First-principles data

Formula	Space group	Case	Functional	Remark	Result	observed
bcc sulphur hexafluoride	Im$\bar{3}$m	-	HSE06+D3	doubtful: two programs disagree under rVV10	lattice constant a 5.775 Å	a = 5.89 Å (190 K, neutron powder diffraction)
Ga2AlN3	P31m	-	r²SCAN	-	lattice constant a 5.466 Å; lattice constant c 5.124 Å; density 5.221 g/cm³; mean distance to the nearest neighbour 1.912 Å	-
As$_{2}$Ga$_{5}$N$_{3}$	R3m	-	r²SCAN	-	lattice constant a 3.499 Å; lattice constant c 43.76 Å; density 5.804 g/cm³; mean distance to the nearest neighbour 2.067 Å; shortest distance from N to its first shell of neighbours 1.929 Å; longest distance from N to its first shell of neighbours 2.098 Å	-
ZnTe	P3m1	-	PBEsol	-	lattice constant a 4.289 Å; lattice constant c 35.04 Å; density 5.741 g/cm³; mean distance to the nearest neighbour 2.625 Å	ZnTe (F-43m): density 5.6 g/cm³
AlGaN$_{2}$	R3m	under uniaxial strain of +1% in the [11$\bar{2}$0] direction	r²SCAN	-	lattice constant a 3.137 Å; lattice constant c 15.35 Å; density 4.718 g/cm³; mean distance to the nearest neighbour 1.903 Å; shortest distance from N to its first shell of neighbours 1.883 Å; longest distance from N to its first shell of neighbours 1.962 Å	-
SrBi2S4	Cmcm	-	HSE06	-	lattice constant a 4.025 Å; lattice constant b 13.32 Å; lattice constant c 13.67 Å; density 5.744 g/cm³; mean distance to the nearest neighbour 2.782 Å	-
Ag$_{6}$AlMg	P4/mmm	-	r²SCAN	-	lattice constant a 5.764 Å; lattice constant c 4.104 Å; density 8.505 g/cm³; mean distance to the nearest neighbour 2.862 Å	-
γ-tungsten(VI) oxide	-	under uniaxial strain of +1% in the [010] direction	PBEsol	doubtful: the cells may differ in a second way, such as a distortion that only some of them made, so their differences needn't come from the stated change	lattice constant a 7.433 Å; lattice constant c 10.74 Å; shortest distance from W to its first shell of neighbours 1.770 Å; longest distance from W to its first shell of neighbours 2.123 Å; mean transverse strain -0.611 %	WO3 (monoclinic, P21/c): a = 7.297, b = 7.528, c = 7.68 Å (powder, P21/n setting, XRD Rietveld refinement, on the paper's own axes)
C$_{3}$Ga$_{4}$	R$\bar{3}$m	(0001)-plane biaxial strain: +1.6%	HSE06	-	lattice constant a 3.427 Å; lattice constant c 26.09 Å; density 5.913 g/cm³; mean distance to the nearest neighbour 2.020 Å; shortest distance from Ga to its first shell of neighbours 1.977 Å; longest distance from Ga to its first shell of neighbours 2.223 Å	-
Pb$_{2}$S$_{2}$SeSn$_{2}$Te	Pm	-	r²SCAN+rVV10	-	lattice constant a 4.641 Å; lattice constant b 4.190 Å; lattice constant c 11.73 Å; density 6.713 g/cm³; mean distance to the nearest neighbour 2.760 Å; β of the conventional cell 90.51 °	-
AsSSi	P$\bar{1}$	under uniaxial strain of -1.2% in the [100] direction	HSE06+D3	-	lattice constant a 4.354 Å; lattice constant b 5.843 Å; lattice constant c 6.229 Å; density 3.148 g/cm³; mean distance to the nearest neighbour 2.226 Å; shortest distance from As to its first shell of neighbours 2.387 Å	-
CrB-type nickel monoboride	-	-	r²SCAN	-	lattice constant a 2.921 Å; lattice constant b 7.304 Å; lattice constant c 2.962 Å; density 7.306 g/cm³; mean distance to the nearest neighbour 1.933 Å	a = 2.925, b = 7.396, c = 2.966 Å (diffraction, on the paper's own axes), density 7.13 g/cm³ (CrB type)
4H-ZnS	P63mc	at 2.5 GPa	HSE06	doubtful: the cell may not be fully relaxed	lattice constant a 3.792 Å; lattice constant c 12.41 Å; density 4.190 g/cm³; mean distance to the nearest neighbour 2.323 Å; shortest distance from Zn to its first shell of neighbours 2.322 Å; longest distance from Zn to its first shell of neighbours 2.327 Å	ZnS (4H, P63mc) at ambient pressure: a = 3.82, c = 12.48 Å; ZnS (phase not stated) at ambient pressure: density 4.1 g/cm³
GeNbNi	I4/mmm	-	r²SCAN	-	lattice constant a 3.634 Å; lattice constant c 12.95 Å; density 8.709 g/cm³; mean distance to the nearest neighbour 2.488 Å	-
IrMo$_{3}$Zr$_{2}$	R$\bar{3}$m	-	r²SCAN	-	lattice constant a 5.206 Å; lattice constant c 13.62 Å; density 10.32 g/cm³; mean distance to the nearest neighbour 2.774 Å; shortest distance from Zr to its first shell of neighbours 3.054 Å; longest distance from Zr to its first shell of neighbours 3.456 Å	-
InGa2BP4	R3m	+0.5% biaxial strain in the (0001) plane	r²SCAN	-	lattice constant a 3.800 Å; lattice constant c 37.53 Å; density 4.129 g/cm³; mean distance to the nearest neighbour 2.247 Å; shortest distance from B to its first shell of neighbours 1.955 Å; longest distance from B to its first shell of neighbours 1.955 Å	-
Ba$_{2}$CdIn	Immm	-	PBEsol	-	lattice constant a 5.878 Å; lattice constant b 5.881 Å; lattice constant c 8.331 Å; density 5.788 g/cm³; mean distance to the nearest neighbour 3.602 Å; mean distance from Cd to its 8 nearest neighbours 3.603 Å	-
enargite-type copper thiophosphate	-	(001)-plane biaxial strain: -0.8%	r²SCAN	-	lattice constant a 7.164 Å; lattice constant b 6.240 Å; lattice constant c 6.066 Å; density 4.285 g/cm³; mean distance to the nearest neighbour 2.150 Å; shortest distance from S to its first shell of neighbours 2.075 Å	Cu3PS4 (Pmn21): a = 7.282, b = 6.339, c = 6.075 Å (diffraction, on the paper's own axes)
CaGe2As2	C2/m	-	rVV10	-	lattice constant a 6.963 Å; lattice constant b 4.025 Å; lattice constant c 8.847 Å; density 4.652 g/cm³; mean distance to the nearest neighbour 2.721 Å; mean distance from As to its 3 nearest neighbours 2.650 Å	-
Br$_{5}$CdClRbY	P1	under uniaxial strain of +1% in the [001] direction	r²SCAN	-	lattice constant a 7.097 Å; lattice constant b 7.128 Å; lattice constant c 7.584 Å; density 3.573 g/cm³; mean distance to the nearest neighbour 2.793 Å; shortest distance from Y to its first shell of neighbours 2.631 Å	-
Zr3N4	R-3m	-	r²SCAN	-	lattice constant a 3.432 Å; lattice constant c 25.36 Å; density 6.347 g/cm³; mean distance to the nearest neighbour 2.151 Å	Zr3N4 (cubic (c-Zr3N4), I-43d): density 7.15 g/cm³
tungsten dinitride	P6$_{4}$22	-	r²SCAN	-	lattice constant a 5.808 Å; lattice constant c 6.393 Å; density 5.652 g/cm³; mean distance to the nearest neighbour 1.843 Å; mean distance from W to its 4 nearest neighbours 1.843 Å	WN2 (hexagonal): density 7700 kg/m³
Ge$_{2}$NbTaZr$_{2}$	Immm	-	r²SCAN	-	lattice constant a 3.842 Å; lattice constant b 3.895 Å; lattice constant c 14.93 Å; density 8.940 g/cm³; mean distance to the nearest neighbour 2.774 Å; shortest distance from Nb to its first shell of neighbours 2.736 Å	-
Y4In3GaSe2	Pm	-	r²SCAN	-	lattice constant a 7.530 Å; lattice constant b 4.339 Å; lattice constant c 8.081 Å; density 6.137 g/cm³; mean distance to the nearest neighbour 2.830 Å; β of the conventional cell 108.1 °	-
AgNi$_{2}$S$_{4}$V	P$\bar{4}$2m	under uniaxial strain of +1.2% in the [110] direction	r²SCAN	-	lattice constant a 5.345 Å; lattice constant c 5.807 Å; density 4.050 g/cm³; mean distance to the nearest neighbour 2.254 Å; shortest distance from Ni to its first shell of neighbours 2.224 Å; longest distance from Ni to its first shell of neighbours 2.226 Å	-
Al$_{2}$AsGaP$_{2}$	P3m1	under an applied pressure of 1.5 GPa	r²SCAN	-	lattice constant a 3.892 Å; lattice constant c 9.526 Å; density 3.463 g/cm³; mean distance to the nearest neighbour 2.367 Å; shortest distance from P to its first shell of neighbours 2.354 Å; longest distance from P to its first shell of neighbours 2.372 Å	-
Rh$_{2}$SnY	I4/mmm	-	r²SCAN	-	lattice constant a 4.495 Å; lattice constant c 7.127 Å; density 9.536 g/cm³; mean distance to the nearest neighbour 2.868 Å	-
CaHNa$_{2}$Sb	P4/mmm	-	r²SCAN	-	lattice constant a 4.644 Å; lattice constant c 5.019 Å; density 3.203 g/cm³; mean distance to the nearest neighbour 2.552 Å	-
CsTe$_{3}$V	C222$_{1}$	-	PBEsol	-	lattice constant a 7.761 Å; lattice constant b 13.88 Å; lattice constant c 6.016 Å; density 5.809 g/cm³; mean distance to the nearest neighbour 2.781 Å	-
C$_{2}$GeSi$_{9}$	Pmm2	under uniaxial strain of +0.8% in the [100] direction	r²SCAN	-	lattice constant a 3.632 Å; lattice constant b 3.600 Å; lattice constant c 15.25 Å; density 2.910 g/cm³; mean distance to the nearest neighbour 2.190 Å; shortest distance from C to its first shell of neighbours 2.015 Å	-
Hf2Mo	Cmcm	+2% uniaxial strain along [010]	r²SCAN	-	lattice constant a 3.360 Å; lattice constant b 14.51 Å; lattice constant c 4.896 Å; density 12.61 g/cm³; mean distance to the nearest neighbour 2.743 Å; shortest distance from Mo to its first shell of neighbours 2.720 Å	-
rhombohedral sulphur	-	under an applied pressure of 0.5 GPa	HSE06+D3	-	lattice constant a 10.76 Å; lattice constant c 4.367 Å; density 2.188 g/cm³; mean distance to the nearest neighbour 2.043 Å; shortest distance from S to its first shell of neighbours 2.043 Å; longest distance from S to its first shell of neighbours 2.043 Å	S (R-3) at ambient pressure: a = 10.818, c = 4.28 Å; S (epsilon rhombohedral (S6 rings), R-3) at ambient pressure: density 2.14 g/cm³